First-principles data

crystal & space group & case & method & calculated band gap [eV] & experimental value \\
\hline
NiCoIn & P3m1 & - & LDA & 0.00 & - \\
Al2InGaS6 & R3 & - & PBE0@PBE & 3.03 & - \\
Sn2GeSi4 & R3m & - & PBE & 0.00 & - \\
ordered Sn0.5Ge0.5O2 & Cmmm & - & GW (G0W0 from PBE) & 2.76 & - \\
SnSi7C8 & Cm & -1% biaxial strain in the (001) plane & GFN1-xTB (tight binding) & 1.76 & - \\
ordered GaP0.25As0.75 & Amm2 & -1.5% biaxial strain in the (001) plane & r2SCAN+rVV10 & 1.34 & GaP0.25As0.75 (alloy, F-43m): band gap 1.72 eV (film, photoluminescence) \\
cubic perovskite BaTiO3 & - & +2% biaxial strain in the (001) plane & HSE03 & 2.68 & unstrained BaTiO3 (Pm-3m): band gap 3.41 eV (thermal gap from high-temperature equilibrium conductivity (above 600 C), conductivity minimum vs PO2) \\
damiaoite (PtIn2) & - & at 1 GPa & PBEsol & 0.00 & - \\